Relaxed structures from a DFT study of interstitial Co in Y2O3 (Ia-3)

They can include metastable forms and reference structures, such as a clean host or a free molecule. Learned potentials proposed many of the starting structures, and made any amorphous part.

A periodic cell (CoO48Y32, charge +4, atomic moments summing to 2.9 μB), relaxed in r2SCAN with forces of up to 0.18 eV/Å left:
81
Lattice="0 0 -10.6087 0 10.6087 0 10.6087 0 0" pbc="T T T"
O 3.808 1.387 -9.572
O 6.781 3.986 -9.614
O 1.538 6.651 -9.566
O 8.844 9.101 -9.263
O 9.53 1.469 -9.225
O 1.054 3.784 -9.22
O 4.222 9.101 -9.24
O 6.647 1.118 -9.108
O 3.935 4.299 -9.147
O 9.238 6.431 -9.063
O 6.715 7.3 -9.074
O 1.338 9.591 -9.134
Y 5.256 2.688 -8.303
Y 0.212 7.894 -8.331
Y 2.973 0.044 -7.972
Y 7.725 5.09 -7.987
Co 7.956 7.955 -7.956
Y 8.187 0.211 -7.925
Y 2.331 5.258 -7.939
Y 0.048 2.614 -7.61
Y 5.092 8.016 -7.581
O 1.368 1.003 -6.765
O 9.266 4.184 -6.804
O 3.965 6.32 -6.778
O 9.197 8.611 -6.838
O 6.673 9.48 -6.849
O 4.25 1.517 -6.692
O 6.382 3.833 -6.687
O 1.081 6.81 -6.672
O 7.069 6.81 -6.649
O 9.131 1.317 -6.298
O 1.495 3.915 -6.34
O 3.766 9.26 -6.345
Y 5.262 0.034 -5.293
Y 2.655 2.312 -5.301
Y 7.967 2.981 -5.269
Y 5.266 5.231 -5.275
Y 0.006 5.29 -5.299
Y 2.661 7.605 -5.262
Y 0.051 0.065 -5.204
Y 7.856 8.249 -5.051
O 6.774 1.384 -4.287
O 3.827 3.934 -4.282
O 1.496 9.232 -4.257
O 9.079 6.649 -4.222
O 1.035 1.48 -3.913
O 9.572 3.801 -3.92
O 4.309 6.781 -3.933
O 6.263 9.159 -3.894
O 9.217 9.546 -3.858
O 3.918 1.046 -3.816
O 6.686 4.266 -3.812
O 1.385 6.341 -3.828
Y 5.302 2.641 -3.002
Y 0.034 7.942 -3.015
Y 7.6 0.054 -2.665
Y 2.982 5.306 -2.663
Y 8.312 5.247 -2.638
Y 2.322 10.605 -2.64
Y 0.002 2.661 -2.302
Y 5.269 7.969 -2.288
O 9.227 1.036 -1.491
O 1.386 4.255 -1.487
O 3.919 9.57 -1.475
O 6.341 1.501 -1.383
O 4.269 3.822 -1.391
O 6.696 6.364 -1.445
O 9.649 6.752 -1.409
O 0.995 9.13 -1.37
O 6.833 9.263 -1.081
O 1.476 1.368 -1.021
O 9.139 3.917 -1.017
O 3.807 6.679 -1.046
Y 8.057 7.662 -0.252
Y 5.252 5.237 -0.1
Y 5.297 0.012 -0.004
Y 0.037 0.07 -0.028
Y 7.944 2.321 -0.035
Y 2.65 2.99 -0.003
Y 0.042 5.268 -0.01
Y 2.642 8.306 -0.041

A periodic cell (CoO48Y32, charge +5, atomic moments summing to 1.9 μB), relaxed in r2SCAN with forces of up to 0.14 eV/Å left:
81
Lattice="0 0 -10.6087 0 10.6087 0 10.6087 0 0" pbc="T T T"
O 3.796 1.383 -9.572
O 6.775 3.933 -9.579
O 1.51 6.726 -9.555
O 1.01 3.869 -9.25
O 6.638 1.145 -9.205
O 6.32 6.804 -9.229
O 4.218 9.134 -9.236
O 9.226 9.454 -9.22
O 10.039 1.299 -9.142
O 3.894 4.271 -9.142
O 9.191 6.344 -9.138
O 1.173 9.719 -8.936
Y 5.239 2.716 -8.309
Y 0.016 7.739 -8.304
Y 3.091 -0.001 -7.956
Co 10.484 0.003 -7.959
Y 2.342 5.307 -7.958
Y 7.567 5.302 -7.957
Y 7.849 10.606 -7.958
Y 0.016 2.87 -7.61
Y 5.237 7.893 -7.605
O 1.175 0.892 -6.981
O 9.191 4.264 -6.777
O 3.894 6.338 -6.77
O 10.04 9.313 -6.776
O 9.229 1.152 -6.7
O 4.215 1.475 -6.678
O 6.319 3.803 -6.684
O 1.009 6.739 -6.664
O 6.636 9.461 -6.71
O 1.511 3.884 -6.363
O 6.778 6.677 -6.338
O 3.796 9.225 -6.342
Y 2.722 2.369 -5.257
Y 7.897 3.029 -5.291
Y 5.288 5.316 -5.298
Y 10.605 5.285 -5.251
Y 2.627 7.622 -5.291
Y 7.871 8.239 -5.208
Y 5.246 10.579 -5.24
Y 10.604 0.063 -5.052
O 6.842 1.342 -4.33
O 3.809 3.932 -4.256
O 9.115 6.673 -4.262
O 1.475 9.27 -4.229
O 1.099 1.558 -3.938
O 9.542 3.772 -3.938
O 4.248 6.811 -3.92
O 6.35 9.087 -3.893
O 3.954 1.069 -3.791
O 6.701 4.254 -3.842
O 1.368 6.342 -3.805
O 9.201 9.544 -3.82
Y 5.31 2.682 -2.999
Y 0.006 7.915 -2.995
Y 2.382 0.001 -2.654
Y 7.582 0.001 -2.653
Y 2.991 5.304 -2.651
Y 8.292 5.304 -2.653
Y 0.005 2.695 -2.312
Y 5.31 7.929 -2.305
O 9.2 1.067 -1.488
O 1.369 4.265 -1.501
O 6.702 6.357 -1.465
O 3.954 9.543 -1.513
O 6.35 1.521 -1.413
O 4.25 3.8 -1.385
O 9.542 6.837 -1.369
O 1.099 9.052 -1.369
O 1.475 1.339 -1.077
O 9.116 3.936 -1.043
O 3.81 6.679 -1.048
O 6.842 9.268 -0.973
Y 10.602 10.546 -0.256
Y 5.245 0.033 -0.066
Y 7.87 2.372 -0.098
Y 10.606 5.325 -0.056
Y 2.63 2.987 -0.015
Y 5.288 5.289 -0.009
Y 7.899 7.581 -0.014
Y 2.721 8.242 -0.049

A periodic cell (CoO48Y32, charge +5, atomic moments summing to 3.8 μB), relaxed in r2SCAN with forces of up to 0.16 eV/Å left:
81
Lattice="0 0 -10.6087 0 10.6087 0 10.6087 0 0" pbc="T T T"
Y 7.915 7.557 -10.593
O 3.864 1.363 -9.597
O 6.793 3.933 -9.561
O 1.495 6.715 -9.514
O 9.106 9.128 -9.493
Co 1.058 1.306 -9.305
O 9.715 1.376 -9.276
O 1.309 10.076 -9.321
O 1.14 3.148 -9.242
O 3.892 4.262 -9.161
O 6.347 6.811 -9.215
O 4.233 9.091 -9.241
O 6.773 1.066 -9.119
O 9.273 6.26 -9.093
Y 5.344 2.665 -8.292
Y 10.542 7.841 -8.226
Y 2.378 5.334 -7.892
Y 7.555 5.33 -7.933
Y 3.203 10.562 -7.936
Y 8.302 10.563 -7.913
Y 5.323 7.943 -7.595
O 1.308 1.163 -7.46
Y 10.371 2.856 -7.454
O 3.921 6.33 -6.795
O 6.692 9.573 -6.802
O 4.216 1.49 -6.686
O 6.319 3.816 -6.672
O 9.131 4.398 -6.677
O 1.06 6.776 -6.658
O 9.594 9.115 -6.644
O 1.412 3.902 -6.383
O 9.148 1.411 -6.338
O 6.777 6.705 -6.333
O 3.836 9.212 -6.327
Y 5.319 0.001 -5.295
Y 2.705 2.387 -5.276
Y 5.324 5.329 -5.282
Y 2.677 7.605 -5.291
Y 7.935 8.283 -5.291
Y 7.899 3.035 -5.248
Y 10.603 5.345 -5.238
Y 10.534 10.579 -5.226
O 6.785 1.389 -4.287
O 3.798 3.935 -4.282
O 1.507 9.254 -4.304
O 9.111 6.694 -4.23
O 1.088 1.486 -3.902
O 9.573 3.814 -3.889
O 4.272 6.808 -3.915
O 6.353 9.129 -3.932
O 3.924 1.065 -3.822
O 6.688 4.28 -3.801
O 1.394 6.343 -3.785
O 9.256 9.597 -3.783
Y 5.332 2.665 -3.02
Y 0.013 7.915 -3.049
Y 7.561 0.022 -2.707
Y 3.03 5.341 -2.662
Y 2.373 10.536 -2.745
Y 8.281 5.318 -2.646
Y 10.582 2.71 -2.316
Y 5.337 7.96 -2.325
O 9.192 1.102 -1.572
O 6.697 6.364 -1.482
O 1.087 9.083 -1.453
O 3.961 9.583 -1.503
O 6.339 1.505 -1.38
O 4.371 3.89 -1.442
O 1.444 4.199 -1.43
O 9.614 6.832 -1.351
O 9.157 3.96 -1.017
O 3.819 6.712 -1.04
O 6.889 9.243 -1.037
O 1.296 1.333 -0.53
Y 10.238 10.251 -0.356
Y 2.91 3.034 -0.11
Y 0.005 5.383 -0.088
Y 2.708 8.291 -0.065
Y 7.91 2.353 -0.046
Y 5.336 5.35 -0.001
Y 5.38 10.581 -0.007

A periodic cell (CoO48Y32, charge +2, atomic moments summing to 2.9 μB), relaxed in r2SCAN with forces of up to 0.12 eV/Å left:
81
Lattice="0 0 -10.6087 0 10.6087 0 10.6087 0 0" pbc="T T T"
O 3.807 1.39 -9.599
O 6.789 3.923 -9.594
O 1.458 6.704 -9.641
O 9.103 9.23 -9.603
O 9.557 1.492 -9.261
O 6.326 6.795 -9.251
O 1.031 3.809 -9.25
O 3.917 4.283 -9.166
O 4.256 9.112 -9.249
O 1.365 9.58 -9.154
O 6.67 1.051 -9.14
O 9.215 6.354 -9.137
Y 5.296 2.663 -8.322
Y 10.59 7.978 -8.34
Y 2.271 5.329 -8.141
Y 2.992 0.014 -8.024
Y 7.597 5.295 -8.016
Y 8.284 10.599 -8.005
Y 10.58 2.616 -7.668
Y 5.307 7.963 -7.646
O 9.211 4.225 -6.874
O 6.663 9.543 -6.854
O 1.361 1.037 -6.822
O 4.255 1.481 -6.718
O 6.342 3.827 -6.685
O 3.819 6.175 -6.651
O 1.073 6.802 -6.72
O 9.559 9.111 -6.704
O 9.095 1.364 -6.386
O 6.8 6.697 -6.387
O 3.83 9.241 -6.417
O 1.533 3.962 -6.338
Y 10.415 5.352 -5.407
Y 5.326 0.01 -5.347
Y 10.554 0.011 -5.323
Y 2.637 2.175 -5.336
Y 7.943 2.957 -5.336
Co 2.643 5.168 -5.33
Y 5.476 5.351 -5.262
Y 2.639 7.801 -5.334
Y 7.943 8.33 -5.335
O 6.788 1.363 -4.287
O 3.748 3.955 -4.32
O 9.085 6.698 -4.284
O 1.443 9.241 -4.259
O 1.021 1.479 -3.954
O 9.544 3.83 -3.986
O 1.459 6.18 -4.015
O 6.326 9.11 -3.968
O 3.912 1.036 -3.852
O 4.204 6.793 -3.95
O 6.678 4.22 -3.794
O 9.22 9.543 -3.816
Y 5.303 2.614 -3.002
Y 10.579 7.961 -3.025
Y 8.289 5.296 -2.654
Y 7.599 10.601 -2.666
Y 2.284 0.012 -2.65
Y 3.006 5.331 -2.524
Y 10.59 2.662 -2.351
Y 5.292 7.976 -2.33
O 9.214 1.052 -1.533
O 1.357 4.282 -1.505
O 6.669 6.353 -1.534
O 3.908 9.579 -1.519
O 6.33 1.491 -1.411
O 4.248 3.81 -1.42
O 9.56 6.796 -1.417
O 1.021 9.111 -1.423
O 1.469 1.389 -1.074
O 9.099 3.923 -1.076
O 6.78 9.229 -1.071
O 3.819 6.703 -1.023
Y 5.302 0.001 -0.022
Y 10.582 0 -0.045
Y 7.941 2.302 -0.032
Y 2.639 2.98 -0.032
Y 5.327 5.301 -0.029
Y 10.56 5.303 -0.032
Y 7.941 7.617 -0.031
Y 2.638 8.332 -0.031

A periodic cell (CoO48Y32, charge +2, atomic moments summing to 1 μB), relaxed in r2SCAN with forces of up to 0.34 eV/Å left:
81
Lattice="0 0 -10.6087 0 10.6087 0 10.6087 0 0" pbc="T T T"
O 3.809 1.377 -9.6
O 6.793 3.918 -9.599
O 1.458 6.701 -9.64
O 9.079 9.231 -9.614
O 9.553 1.497 -9.261
O 6.329 6.788 -9.257
O 4.244 9.104 -9.255
O 6.664 1.034 -9.155
O 1.038 3.817 -9.21
O 3.918 4.272 -9.155
O 1.356 9.586 -9.152
O 9.21 6.355 -9.146
Y 10.58 7.981 -8.352
Y 5.301 2.651 -8.333
Y 2.293 5.348 -8.103
Y 2.983 0.026 -8.023
Y 7.619 5.289 -8.022
Y 8.273 10.596 -8.005
Y 10.568 2.61 -7.683
Y 5.298 7.951 -7.649
O 9.252 4.232 -6.863
O 6.665 9.539 -6.852
O 1.363 1.087 -6.818
O 4.256 1.495 -6.717
O 6.369 3.803 -6.701
O 3.876 6.239 -6.747
O 1.061 6.854 -6.726
O 9.564 9.127 -6.712
O 9.09 1.367 -6.395
O 6.819 6.68 -6.398
O 3.821 9.267 -6.423
O 1.685 4.103 -6.223
Y 5.326 0.018 -5.357
Y 10.479 5.354 -5.374
Y 2.569 7.863 -5.389
Y 10.547 0.033 -5.316
Y 2.655 2.222 -5.315
Y 7.967 2.956 -5.328
Y 5.497 5.301 -5.31
Y 7.953 8.319 -5.346
Co 2.796 5.323 -5.214
O 6.799 1.355 -4.287
O 3.779 3.928 -4.265
O 9.086 6.693 -4.284
O 1.429 9.275 -4.255
O 4.043 6.649 -4.096
O 9.56 3.825 -3.977
O 6.291 9.067 -3.989
O 1.024 1.497 -3.947
O 1.404 6.228 -3.938
O 3.92 1.032 -3.845
O 6.693 4.218 -3.81
O 9.206 9.545 -3.826
Y 5.304 2.618 -2.998
Y 10.584 7.95 -3.022
Y 8.296 5.292 -2.66
Y 7.586 10.585 -2.674
Y 2.284 0.023 -2.647
Y 2.971 5.279 -2.507
Y 5.273 7.952 -2.354
Y 10.58 2.654 -2.335
O 6.651 6.342 -1.553
O 9.201 1.035 -1.538
O 1.344 4.251 -1.473
O 3.906 9.554 -1.537
O 6.325 1.47 -1.413
O 4.243 3.784 -1.387
O 9.553 6.791 -1.411
O 1.017 9.112 -1.419
O 1.462 1.381 -1.06
O 9.09 3.917 -1.069
O 3.814 6.692 -1.057
O 6.737 9.189 -1.106
Y 7.931 2.29 -0.04
Y 2.631 2.969 -0.002
Y 5.321 5.291 -0.024
Y 10.559 5.297 -0.018
Y 7.929 7.61 -0.042
Y 2.63 8.323 -0.035
Y 5.29 10.592 -0.03
Y 10.574 10.6 -0.05

A periodic cell (CoO48Y32, charge +1, atomic moments summing to 2 μB), relaxed in r2SCAN with forces of up to 0.14 eV/Å left:
81
Lattice="0 0 -10.6087 0 10.6087 0 10.6087 0 0" pbc="T T T"
Y 0.023 0.008 -10.604
Y 2.662 3.014 -10.596
Y 7.969 7.624 -10.593
Y 2.68 8.301 -10.512
O 3.84 1.394 -9.594
O 6.803 3.947 -9.586
O 9.137 9.243 -9.569
O 1.512 6.688 -9.547
O 9.596 1.502 -9.238
O 1.054 3.829 -9.227
O 6.346 6.81 -9.239
O 4.306 9.153 -9.237
O 6.701 1.048 -9.139
O 3.937 4.281 -9.121
O 9.24 6.36 -9.118
O 1.397 9.578 -9.102
Y 5.327 2.673 -8.319
Y 0.003 7.966 -8.302
Y 3.026 0.042 -7.969
Y 8.331 0.025 -7.963
Y 2.318 5.303 -7.954
Y 7.621 5.321 -7.962
Y 0.017 2.673 -7.61
Y 5.342 7.99 -7.621
O 1.406 1.065 -6.803
O 9.252 4.295 -6.79
O 3.949 6.376 -6.822
O 6.712 9.596 -6.807
O 4.29 1.517 -6.699
O 6.352 3.846 -6.689
O 1.037 6.801 -6.689
O 9.606 9.145 -6.686
O 6.816 6.712 -6.355
O 3.833 9.266 -6.376
O 9.151 1.398 -6.338
O 1.503 3.95 -6.331
Y 2.662 7.651 -5.41
Y 0.032 0.031 -5.31
Y 5.328 0.025 -5.313
Y 2.684 2.331 -5.329
Y 7.976 3.029 -5.314
Y 0.009 5.328 -5.297
Y 5.323 5.338 -5.32
Y 7.984 8.33 -5.333
O 6.821 1.409 -4.277
O 3.849 3.946 -4.295
O 9.117 6.702 -4.258
O 1.575 9.231 -4.172
O 1.069 1.532 -3.935
O 9.584 3.833 -3.924
O 4.193 6.878 -3.913
O 6.394 9.137 -3.948
O 3.961 1.089 -3.815
O 6.701 4.305 -3.827
O 1.419 6.456 -3.759
O 9.252 9.611 -3.833
Y 5.348 2.682 -3.012
Y 10.531 7.987 -2.984
Y 7.636 0.04 -2.671
Y 3 5.224 -2.667
Co 2.686 7.984 -2.655
Y 2.344 0.123 -2.647
Y 8.319 5.306 -2.646
Y 10.606 2.665 -2.304
Y 5.432 7.964 -2.333
O 3.921 9.483 -1.568
O 9.254 1.041 -1.49
O 1.383 4.259 -1.499
O 6.707 6.339 -1.48
O 6.367 1.511 -1.393
O 4.275 3.813 -1.382
O 9.562 6.818 -1.368
O 1.151 9.078 -1.398
O 3.772 6.721 -1.139
O 6.835 9.254 -1.057
O 1.496 1.401 -1.022
O 9.135 3.937 -1.038
Y 5.334 0.019 -0.019
Y 7.976 2.318 -0.005
Y 0.015 5.322 -0.001
Y 5.31 5.315 -0.008

A periodic cell (CoO48Y32, atomic moments summing to 1.1 μB), relaxed in r2SCAN with forces of up to 0.14 eV/Å left:
81
Lattice="0 0 -10.6087 0 10.6087 0 10.6087 0 0" pbc="T T T"
Y 5.333 10.581 -10.465
O 6.795 3.937 -9.598
O 1.487 6.69 -9.591
O 9.102 9.245 -9.571
O 3.813 1.378 -9.527
O 9.545 1.532 -9.267
O 1.072 3.81 -9.271
O 6.353 6.822 -9.249
O 4.225 9.093 -9.215
O 6.701 1.089 -9.115
O 3.929 4.27 -9.142
O 9.242 6.353 -9.141
O 1.364 9.583 -9.13
Y 5.297 2.684 -8.3
Y -0.001 7.967 -8.323
Y 8.321 0.03 -7.963
Y 2.314 5.317 -7.99
Y 7.619 5.318 -7.995
Y 2.981 0.009 -7.941
Y 0.012 2.677 -7.652
Y 5.312 7.969 -7.617
O 1.381 1.071 -6.814
O 9.251 4.291 -6.838
O 3.928 6.37 -6.829
O 6.694 9.592 -6.835
O 4.265 1.512 -6.686
O 6.354 3.843 -6.711
O 1.053 6.82 -6.709
O 9.589 9.149 -6.713
O 9.137 1.412 -6.38
O 1.502 3.947 -6.382
O 6.816 6.701 -6.386
O 3.83 9.253 -6.344
Y 7.991 8.304 -5.351
Y -0.001 0.029 -5.331
Y 5.342 0.017 -5.312
Y 2.655 2.349 -5.331
Y 7.979 3.037 -5.343
Y 0.017 5.325 -5.334
Y 5.313 5.35 -5.347
Y 2.658 7.639 -5.321
O 6.848 1.423 -4.329
O 3.809 3.988 -4.308
O 9.138 6.702 -4.294
O 1.492 9.258 -4.29
O 9.583 3.84 -3.951
O 4.266 6.82 -3.953
O 6.409 9.066 -3.98
O 3.935 1.15 -3.851
O 1.034 1.527 -3.942
O 6.716 4.339 -3.872
O 1.385 6.372 -3.837
O 9.252 9.58 -3.846
Y 5.327 2.772 -3.06
Y 0.004 7.972 -3.026
Y 2.207 0.05 -2.653
Y 2.994 5.335 -2.671
Y 8.327 5.331 -2.68
Y 7.609 10.6 -2.7
Co 4.777 0.248 -2.346
Y 10.585 2.679 -2.317
Y 5.338 7.925 -2.343
O 9.195 1.058 -1.513
O 6.262 1.439 -1.466
O 1.386 4.267 -1.524
O 6.704 6.338 -1.507
O 3.903 9.47 -1.491
O 4.283 3.867 -1.413
O 9.586 6.808 -1.402
O 1.019 9.143 -1.393
O 9.105 3.936 -1.06
O 3.811 6.688 -1.055
O 1.426 1.404 -1.038
O 6.809 9.227 -1.034
Y 2.691 2.974 -0.052
Y 10.579 0.016 -0.005
Y 7.931 2.313 -0.041
Y 0.011 5.3 -0.021
Y 5.304 5.328 -0.013
Y 7.968 7.616 -0.021
Y 2.63 8.297 -0.01

A periodic cell (CoO48Y32, charge -2, atomic moments summing to 0.6 μB), relaxed in r2SCAN with forces of up to 0.23 eV/Å left:
81
Lattice="0 0 -10.6087 0 10.6087 0 10.6087 0 0" pbc="T T T"
Y 5.271 0.039 -10.601
Y 2.649 8.284 -10.594
Y 8.041 2.399 -10.481
Y 10.494 5.224 -10.519
O 3.792 1.397 -9.551
O 6.66 3.934 -9.614
O 1.468 6.665 -9.557
O 9.099 9.227 -9.567
O 6.34 6.795 -9.256
O 9.609 1.372 -9.183
O 1.105 3.799 -9.217
O 4.263 9.128 -9.229
O 6.675 1.064 -9.098
O 3.911 4.293 -9.115
O 9.196 6.437 -9.1
O 1.391 9.538 -9.105
Y 5.279 2.665 -8.311
Y 10.597 7.966 -8.306
Y 2.969 0.013 -7.963
Y 7.661 5.216 -8.037
Y 2.291 5.309 -7.96
Y 8.293 10.6 -7.963
Y 10.497 2.735 -7.674
Y 5.311 7.942 -7.632
O 1.36 1.082 -6.843
O 3.924 6.345 -6.811
O 6.654 9.555 -6.806
O 4.248 1.487 -6.696
O 6.342 3.791 -6.693
O 9.196 4.317 -6.68
O 1.033 6.814 -6.682
O 9.545 9.121 -6.723
O 9.076 1.402 -6.369
O 1.463 3.953 -6.356
O 6.792 6.659 -6.378
O 3.791 9.219 -6.376
Y 10.598 0.042 -5.334
Y 2.628 2.328 -5.347
Y 7.954 2.985 -5.265
Y 5.312 5.303 -5.33
Y 10.595 5.321 -5.288
Y 2.638 7.611 -5.31
Y 7.952 8.277 -5.345
Y 5.255 10.604 -5.324
O 6.685 1.401 -4.306
O 3.787 3.941 -4.283
O 9.091 6.671 -4.268
O 1.514 9.228 -4.315
O 1.077 1.57 -3.966
O 9.243 9.446 -3.967
O 9.557 3.849 -3.919
O 4.255 6.794 -3.94
O 6.311 9.104 -3.943
O 3.887 1.04 -3.824
O 6.65 4.266 -3.813
O 1.38 6.35 -3.812
Y 5.257 2.661 -3.007
Y 10.588 7.943 -2.965
Y 2.224 0.006 -2.662
Co 9.754 0.021 -2.659
Y 2.969 5.31 -2.655
Y 8.27 5.322 -2.662
Y 7.417 0.028 -2.638
Y 10.599 2.69 -2.329
Y 5.254 7.971 -2.306
O 1.359 4.292 -1.466
O 6.645 6.374 -1.518
O 3.898 9.594 -1.494
O 6.305 1.541 -1.361
O 4.232 3.837 -1.399
O 9.538 6.77 -1.366
O 1.105 9.035 -1.362
O 9.253 1.198 -1.334
O 9.063 3.962 -1.116
O 3.781 6.693 -1.061
O 1.531 1.393 -1.015
O 6.691 9.228 -1.003
Y 2.639 3.014 -0.007
Y 5.277 5.325 -0.018
Y 7.952 7.655 -0.033
Y 0.003 10.576 -0.008

A periodic cell (CoO96Y64, charge +3), relaxed in r2SCAN:
161
Lattice="-10.6087 -10.6087 0 -10.6087 0 -10.6087 0 -10.6087 -10.6087" pbc="T T T"
O -12.351 -12.082 -19.917
O -17.274 -16.921 -19.736
O -14.613 -14.171 -19.744
Y -13.552 -16.088 -18.583
Co -13.26 -13.261 -18.565
Y -12.968 -10.434 -18.547
Y -16.087 -13.279 -18.273
Y -10.59 -7.948 -18.21
O -14.44 -11.909 -17.655
O -17.273 -14.912 -17.391
O -11.907 -12.351 -17.385
O -9.247 -9.602 -17.394
O -16.966 -19.71 -17.301
O -14.854 -17.397 -17.293
O -14.171 -14.441 -17.212
O -19.728 -17.305 -16.953
O -12.086 -9.248 -16.913
Y -13.241 -18.246 -15.893
Y -15.934 -15.965 -15.892
Y -18.574 -13.616 -15.895
Y -10.587 -10.588 -15.861
Y -7.956 -8.308 -15.92
Y -13.279 -12.969 -15.739
O -14.429 -19.831 -14.876
O -17.388 -17.279 -14.903
O -9.126 -11.988 -14.877
O -14.432 -9.247 -14.905
O -12.113 -14.562 -14.831
O -16.92 -14.433 -14.551
O -14.912 -12.087 -14.552
O -11.645 -17.413 -14.535
O -9.598 -9.134 -14.547
O -11.648 -6.793 -14.522
O -14.534 -16.95 -14.431
O -19.825 -14.874 -14.424
O -9.229 -14.877 -14.413
O -11.988 -11.667 -14.43
O -6.697 -9.551 -14.425
Y -15.916 -18.572 -13.603
Y -10.589 -13.281 -13.581
Y -18.213 -15.907 -13.261
Y -13.616 -10.592 -13.252
Y -8.298 -10.605 -13.255
Y -2.992 -10.589 -13.292
Y -12.905 -5.322 -13.27
Y -12.92 -15.933 -13.23
Y -10.604 -18.56 -12.919
Y -15.923 -13.261 -12.902
Y -5.323 -13.242 -12.941
Y -10.615 -7.957 -12.909
O -11.987 -20.181 -12.09
O -9.215 -16.972 -12.097
O -14.54 -14.865 -12.108
O -17.304 -11.649 -12.097
O -6.682 -11.646 -12.108
O -11.997 -9.555 -12.117
O -9.242 -6.315 -12.084
O -11.644 -14.431 -11.976
O -20.21 -12.089 -11.97
O -9.571 -12.092 -11.996
O -14.873 -9.121 -12
O -4.267 -9.109 -11.987
O -6.362 -6.793 -12.002
O -11.608 -3.827 -11.969
O -17.421 -14.525 -11.662
O -14.423 -11.984 -11.668
O -3.799 -11.961 -11.691
O -9.12 -9.216 -11.667
O -12.091 -17.301 -11.646
O -6.786 -14.535 -11.645
O -12.089 -6.667 -11.616
Y -13.242 -2.945 -10.783
Y -10.586 -21.166 -10.629
Y -7.956 -18.214 -10.602
Y -15.913 -15.905 -10.61
Y -10.607 -15.914 -10.6
Y -13.257 -13.602 -10.605
Y -18.556 -12.906 -10.626
Y -7.987 -12.921 -10.628
Y -15.91 -10.612 -10.606
Y -10.617 -10.608 -10.609
Y -5.313 -10.6 -10.617
Y -13.261 -8.316 -10.619
Y -2.671 -8.277 -10.628
Y -7.95 -7.615 -10.613
Y -10.556 -5.326 -10.631
O -9.109 -14.541 -9.56
O -12.105 -11.982 -9.567
O -17.401 -9.218 -9.569
O -6.803 -9.231 -9.572
O -14.434 -6.666 -9.608
O -3.821 -6.672 -9.572
O -9.125 -3.925 -9.55
O -6.386 -12.114 -9.258
O -9.554 -17.422 -9.22
O -14.871 -14.416 -9.236
O -16.972 -12.099 -9.234
O -11.656 -9.11 -9.236
O -1.057 -9.126 -9.229
O -9.572 -6.787 -9.23
O -11.981 -14.872 -9.111
O -9.241 -11.645 -9.126
O -14.538 -9.55 -9.119
O -3.952 -9.527 -9.104
O -6.691 -6.342 -9.125
O -9.247 -1.002 -9.131
O -12.081 -4.005 -8.865
Y -10.612 -13.258 -8.297
Y -15.93 -7.966 -8.312
Y -5.324 -7.926 -8.297
Y -10.433 -2.635 -8.248
Y -8.315 -15.924 -7.956
Y -18.206 -10.599 -7.956
Y -12.92 -10.613 -7.953
Y -7.636 -10.589 -7.976
Y -2.992 -5.301 -7.96
Y -8.276 -5.325 -7.937
Y -10.588 -7.988 -7.616
Y -5.3 -2.656 -7.616
O -14.54 -11.651 -6.802
O -9.221 -9.572 -6.787
O -11.959 -6.387 -6.809
O -1.374 -6.364 -6.794
O -6.671 -4.269 -6.786
O -9.549 -14.424 -6.678
O -11.65 -12.106 -6.677
O -6.34 -9.127 -6.683
O -4.255 -6.804 -6.677
O -9.526 -3.8 -6.655
O -6.787 -11.989 -6.362
O -6.802 -1.373 -6.353
O -12.091 -9.242 -6.34
O -9.108 -6.683 -6.341
O -3.806 -3.932 -6.346
Y -10.611 -15.911 -5.307
Y -13.264 -12.921 -5.308
Y -15.914 -10.609 -5.313
Y -10.608 -10.617 -5.303
Y -5.356 -10.588 -5.282
Y -7.962 -8.299 -5.3
Y -2.651 -7.598 -5.293
Y -10.599 -5.314 -5.295
Y -5.295 -5.306 -5.304
Y -7.924 -2.993 -5.284
O -9.1 -11.997 -4.25
O -6.792 -6.698 -4.245
O -1.489 -3.93 -4.245
O -9.55 -9.121 -3.911
O -6.341 -3.822 -3.917
O -4.268 -1.483 -3.937
O -11.981 -11.657 -3.805
O -6.669 -9.599 -3.829
O -3.915 -6.359 -3.796
Y -10.597 -13.261 -3.011
Y -5.297 -7.957 -3.003
Y -8.307 -10.616 -2.652
Y -7.614 -5.309 -2.658
O -3.924 -4.247 -1.483
O -6.314 -6.78 -1.365
O -9.133 -9.243 -1.01
Y -5.325 -5.327 -0.052
